- ScRh3Co3Ge4 in #187: PBE net spin moment 0.00 μB per atom
- TiAl2 in I41/amd, -0.8% biaxial strain in the (100) plane: r²SCAN volume 15.5 Å^3/atom; vs experimental value: unstrained TiAl2 (Cmmm): volume = 16.09 Å³/atom (diffraction)
- Mg2Pb3S3Se2 in #44, (001)-plane biaxial strain: +2%: HSE06 a 4.099 Å, b-axis length 5.973 Å, lattice constant c 20.37 Å, crystallographic density D_x 6.155 g/cm^3, mean NN distance 2.765 Å, minimum first-shell distance around Pb 2.823 Å
- K5PtAgO2 in #123: GAM volume 31.1 Å^3/atom
- HfPd2In in P4/mmm: r²SCAN average DOS within approximately ±0.2 eV of the Fermi level 0.561 states/eV per atom, G_VRH 33.36 GPa, polycrystalline Young's modulus (Hill) 93.29 GPa, stiffness matrix element C11 231.7 GPa, stiffness matrix element C12 98.06 GPa, stiffness matrix element C13 132.2 GPa
- RuPtRhAl in F-43m: MVS (remark: doubtful: the average over energy may be far from the value at the Fermi level itself, and can even change the other way) average DOS within approximately ±0.2 eV of the Fermi level 1.424 states/eV per atom
- GaY3N4 in #44: r²SCAN volume 16.0 Å^3/atom
- Co3CuAl4 in #123: r²SCAN a 2.822 Å, lattice constant c 11.68 Å, crystallographic density D_x 6.216 g/cm^3, mean NN distance 2.458 Å, minimum first-shell distance around Cu 2.552 Å, distance from Cu to its farthest first-shell neighbor 2.996 Å
- BaTl2Se2O8 in #166, +1.8% [0001]/[11-20] shear strain: r²SCAN electron effective mass m* 0.61 m_0
- InSbSe3 in #156: rVV10 volume 27.7 Å^3/atom
- Sn3SSeTe in #5, ordered C2 structure with 71% unlike-atom pairs: r²SCAN volume 28.9 Å^3/atom
- LaRuGa3 in I4mm: PET-OMat-S (machine-learned potential) G_VRH 14.31 GPa, polycrystalline Young's modulus (Hill) 40.28 GPa, stiffness matrix element C11 87.83 GPa, stiffness matrix element C12 55.49 GPa, stiffness matrix element C13 63.77 GPa, stiffness matrix element C33 121.8 GPa
- ordered Cu2ZrTe2.5S0.5 in #8, (001)-plane biaxial strain: +4.5%: r²SCAN0 calculated VBM–CBM gap 1.68 eV
- Ca2CN2H2 in #164, lattice parameters set to Sr2CN2H2 values: HSE06 θ_D from elastic constants 427.8 K
- tetragonal double perovskite Cs2AgAuCl6: PBEsol (remark: doubtful) mean high-frequency relative permittivity 10.29, directionally averaged long-wavelength refractive index 3.208
- ordered SnTiS1.5Te2.5 in #156: rVV10 calculated VBM–CBM gap 0.00 eV